Simulation summary

Within PET-MAD-S 1.6 (machine-learned potential), SnPb5Ge6Si8 (Pm) is found to have an E_form of 0.27 eV atom⁻¹.

A (110) film of RhPd (about 8 Å thick ({100} on the underlying cubic axes), with Pt for the outermost Pd) was studied in WC, where its E_vac − EF equals 5.35 eV.

Within PBEsol, La2HgPbSi2 (010) (Imm2) (9.1 Å film) is found to have an electronic density of states near the Fermi level (within about 0.2 eV) of 0.428 states/eV per atom.

Ga_Cd in cadmium chromium sulfide (CdCr2S4) (I4_1/amd) (1 in 4) was studied in PBEsol+U (remark: doubtful: the moment doesn't fit the electron count, so bands are partly filled on this k-mesh), where its cell spin magnetic moment equals 24.89 μB and its maximum site-projected spin moment equals 3.311 μB.

Within PBEsol, the (001) surface of ErP (Fm-3m) (5.6 Å film) (remark: not the ground state) is found to have a specific surface energy of 0.75 J/m2.

A nanosheet of 1T-platinum diselenide (1 layer) was studied in vdW-DF-C09, where its E_form equals -0.18 eV atom⁻¹.

Within MACE-MPA-0 (machine-learned potential), ordered W0.5Mo0.5Si2 (I4_1/amd) is found to have an E_form of -0.44 eV atom⁻¹.

germania (GeO2) (C222_1) was studied in PBE, where its calculated minimum direct energy gap equals 3.371 eV. Measurements on GeO2 (rutile, P42/mnm) find a band gap of 4.68 eV.

cubic double perovskite strontium chromium rhenium oxide was studied in PBE+U (remark: doubtful), where its electronic density of states near the Fermi level (within about 0.4 eV) equals 0.238 states/eV per atom, its near-EF spin polarization equals -94.62 % and its maximum site-projected spin moment equals 2.681 μB.

Within r2SCAN, LaNiGa2 (100) (Cmmm) (4.3 Å film) is found to have an electronic density of states near the Fermi level (within about 0.2 eV) of 0.972 states/eV per atom.

A neutral Al-on-Ga antisite (6-fold site) in InGa2AlO6 (Cm) (30-atom cell) was studied in PBE0@PBE, where its calculated largest energy gap near the Fermi level equals 4.358 eV and its calculated electronic gap between occupied and empty levels equals 4.358 eV.

Within PBE, fcc titanium (001) (6.2 Å film) is found to have an E_vac − EF of 3.95 eV. In the lab, Ti (P63/mmc) shows a work function of 4.33 eV.

La3Sc (Imm2) was studied in PBEsol, where its electronic density of states near the Fermi level (within about 0.2 eV) equals 1.718 states/eV per atom and its mean Fermi speed equals 2.158 10⁵ m/s.

Within PBEsol, neodymium gallate (NdGaO3) (R-3c) is found to have a mass per unit volume of 7.670 g/cm^3, a mean distance to the closest neighbouring atom of 2.038 Å, a unit-cell edge length a of 5.483 Å, a unit cell dimension c of 13.07 Å and an average distance between Ga and its 6 nearest neighbours of 1.967 Å. Experiment gives NdGaO3 (perovskite, Pnma) a density of 7.561 g/cm³ (from unit-cell volume).

Na6TlBi (R-3m) was studied in PBEsol, where its unit-cell edge length a equals 5.392 Å and its unit cell dimension c equals 26.96 Å.

Al4As2S3 (P-6m2) was studied in PBE+D3, where its E_form equals -0.50 eV atom⁻¹.

trigonal Te (P3121) was studied in PBE, where its calculated electronic gap between occupied and empty levels equals 0.024 eV.

Within PBEsol, SnC3Si8 (Cm) is found to have a hole effective mass mh* harmonically averaged over directions of 0.319 m0, a G_Hill of 86.41 GPa, a polycrystalline Young's modulus (Hill) of 211.2 GPa, a maximum zone-centre phonon frequency ω_max of the modelled cell of 813.1 1/cm, an alloy formation enthalpy from the Cm parent compounds SnSi2 and CSi2 of -46.56 meV/atom and a VRH Poisson's ratio of 0.222.

The (10-10) surface of NbC (P63/mmc) (8.0 Å film) was studied in MACE-MPA-0 (machine-learned potential), where its specific surface energy equals 2.32 J/m2. When NbC (Fm-3m) is measured, the mean surface energy is 2.35 J/m².

A nanosheet of ordered GeS0.5Se0.5 (P2_1/m) (4 layers) was studied in HSE06@PBE, where its calculated band gap equals 1.60 eV. Experimentally, bulk GeS0.5Se0.5 (alloy, Pnma) has a band gap of 1.28 eV (optical absorption).

ordered ZnS0.5Se0.5 (11-20) (P3m1) (3.9 Å film) was studied in HSE06@PBE, where its calculated minimum direct energy gap equals 4.018 eV.

Within PBE, PtNiGeSi (Pmn2_1) is found to have a density of states at the Fermi level of 0.308 states/eV per atom.

AlGaAs2 (P3m1) was studied in SevenNet-l3i5+D3(BJ) (machine-learned potential), where its atomic volume equals 22.9 Å3/atom.

Ta3Cu (111) (Pm-3m) (9.3 Å film) was studied in ADP (force field), where its specific surface energy equals 2.13 J/m2.

Within PBEsol, Cl_S (next to 1 Cd and 3 Mg) in Cd2MgS3 (P3m1) (1 in 12) is found to have a substitution energy E_sub of 0.82 eV.

In2GaAlSb4 (010) (Cm) (6.8 Å film) was studied in PET-OMat-S (machine-learned potential), where its specific surface energy equals 0.42 J/m2.

Within revPBE, CdHgSSe (11-20) (P3m1) (4.2 Å film) is found to have a CBM depth below vacuum of 3.41 eV.

Neutral N_i in B2 nickel monoaluminide (Pm-3m) (32-atom cell, Al-rich) was studied in PET-MAD-S 1.6 (machine-learned potential), where its E_f equals 1.49 eV.

Bi substituting for Ge in rhombohedral CsGeBr3 (R3m) (1 in 7) was studied in LDA (remark: doubtful: it includes the strain energy of another functional's geometry), where its substitution energy E_sub equals 0.73 eV.

N substituting for O in scheelite SrWO4 (I41/a) (12.5% N) was studied in PBE0, where its calculated electronic gap between occupied and empty levels equals 2.878 eV, its cell spin magnetic moment equals 1 μB and its maximum site-projected spin moment equals 0.570 μB.

The (010) surface of HfZr2Ni3Al3 (Amm2) (5.9 Å film) was studied in PET-OMat-S (machine-learned potential), where its specific surface energy equals 1.95 J/m2.

Within LDA, the (11-20) face of aluminum monoxycarbide (Al2CO) (P-6m2) (6.9 Å film) is found to have a specific surface energy of 1.43 J/m2.